Computed values

Calculations on La4O3S3 in P2/m (at 3 GPa) with PBEsol yield an effective mass of electrons of 0.81 m_0.
With PBE, we obtain for monoclinic RhPt3O8 in No. 10 a ⟨dNN⟩ (Pt site, 6-fold coordination) of 2.024 Å.
Calculations on Zr2N2S in P-3m1 (-1.2% biaxial strain in the (11-20) plane) with HSE06@PBE yield a computed energy band gap of 1.66 eV. As measured, Zr2N2S (P63/mmc) has an optical gap of 2.9 eV (film, nanostructure, 99 nm, ellipsometry).
Calculations on hexagonal HfMoN2 in No. 187 with PBE yield a Debye temperature from elastic constants of 590.9 K.